{"compound": "Y2Al2GeSi", "space_group": "Amm2", "method": "SevenNet-0 (machine-learned potential)", "volume [Å³/atom]": 20}
{"compound": "ordered In₀.₆Ga₀.₄P (1 0 0)", "space_group": "I4̄m2", "system": "4.1 Å film", "method": "DFT-PBE", "electron affinity (EA) [eV]": 3.9}
{"compound": "B2AsSb", "space_group": "R3m", "system": "Ge substituting for Sb, 1 in 7", "method": "DFT-PBE", "a [angstrom]": 3.544, "lattice parameter c [angstrom]": 17.50, "average bond length at the dopant site (4 nearest neighbors) [angstrom]": 2.103, "relative change in volume per atom [%]": -2.156}
{"compound": "TaSeS", "space_group": "P3m1", "method": "SevenNet-l3i5 (machine-learned potential)", "remark": "doubtful: it includes the strain energy of another functional's geometry", "ΔH_mix relative to TaSe₂ (P3̄m1) and TaS₂ (P3̄m1) [meV atom⁻¹]": 0.999}
{"compound": "epsilon-titanium hydride", "method": "DFT-r2SCAN", "calculated Eg [eV]": 0.0, "experimental value": "TiH2 (Fm-3m): band gap 0 eV (metallic, no gap)"}
{"compound": "SnCuO₂", "space_group": "P4mm", "system": "two-dimensional crystal, 1 layer", "method": "r²SCAN+D3(BJ)", "remark": "doubtful", "density of states within about 0.2 eV of the Fermi energy [states/eV per atom]": 0.213}
{"compound": "osbornite (titanium nitride)", "system": "S-for-N substitution (S_N), 1 in 16", "method": "DFT-PBE", "density of states within about 0.4 eV of the Fermi energy [states/eV per atom]": 0.410}
{"compound": "ScAlO3", "space_group": "R-3", "method": "DFT-r2SCAN", "remark": "doubtful", "harmonic average of the effective mass of holes over crystal directions [m0]": 2.026}
{"compound": "alpha-tin monosulfide (1 1 0)", "space_group": "Pnma", "system": "7.6 Å film", "method": "HSEsol", "electron affinity (EA) [eV]": 4.1, "experimental value": "SnS (Pnma): electron affinity 3.65 eV (single crystal, 300 K, XPS and IPES)"}
{"compound": "Sb₃AsSe₃", "space_group": "R3m", "system": "Sn-for-As substitution (Sn_As), 1 in 4", "method": "SCAN", "remark": "doubtful: it includes the strain energy of another functional's geometry", "energy of substitution [eV]": 0.3}
{"compound": "anatase iridium oxide", "space_group": "I4₁/amd", "method": "DFT-PBEsol", "E_f [eV atom⁻¹]": -0.6, "experimental value": "IrO2 (P42/mnm): formation enthalpy -58 kcal/mol, or -0.838 eV/atom (298 K)"}
{"compound": "titanium dioxide (112̄0)", "space_group": "P6₂22", "system": "9.5 Å film", "method": "DFT-r2SCAN", "electron affinity (EA) [eV]": 4.2, "experimental value": "TiO2 (rutile, P42/mnm): electron affinity 3.9 eV (approximate)"}